We ran PBE on greenockite (cadmium(II) sulfide) (+3% biaxial strain in the (0001) plane) (remark: without LO-TO splitting) and found that its highest zone-center phonon frequency is 275 cm⁻¹. Experiment gives CdS (F-43m) a highest zone-centre phonon of 246 cm⁻¹ (film, 4.1 nm, 100 K, in situ resonant Raman).

We ran PBE on Al₂NP (R3̄m, #166) (remark: without LO-TO splitting) and found that its highest zone-center phonon frequency is 481 cm⁻¹.

When W2TeO9 (Cmmm) is calculated with MACE-MPA-0 (machine-learned potential) (remark: without LO-TO splitting), the highest zone-center phonon frequency is 913 cm⁻¹.

When WMoS2Se2 (P-6m2) (+1.5% uniaxial strain along [1-100]) is calculated with PBE+D3(BJ) (remark: without LO-TO splitting), the highest zone-center phonon frequency is 421 cm⁻¹.

We ran PET-MAD-S 1.6 (machine-learned potential) on LaAlO3 (I4/mcm) (+3% uniaxial strain along [001], other dimensions held) (remark: without LO-TO splitting) and found that its highest zone-center phonon frequency is 737 cm⁻¹.

We ran PBE on Li₂PdH₄ (lithium palladium hydride) (I4/mmm, #139) (-1.5% biaxial strain in the (001) plane) (remark: without LO-TO splitting) and found that its highest zone-center phonon frequency is 1898 cm⁻¹.

When the Sc-Pd-Sn compound ScPdSn (F4̄3m, #216) is calculated with r2SCAN (remark: without LO-TO splitting), the highest zone-center phonon frequency is 208 cm⁻¹.

When B2 cobalt monoaluminide (+2.25% uniaxial strain along [001]) is calculated with PBEsol (remark: without LO-TO splitting), the highest zone-center phonon frequency is 337 cm⁻¹.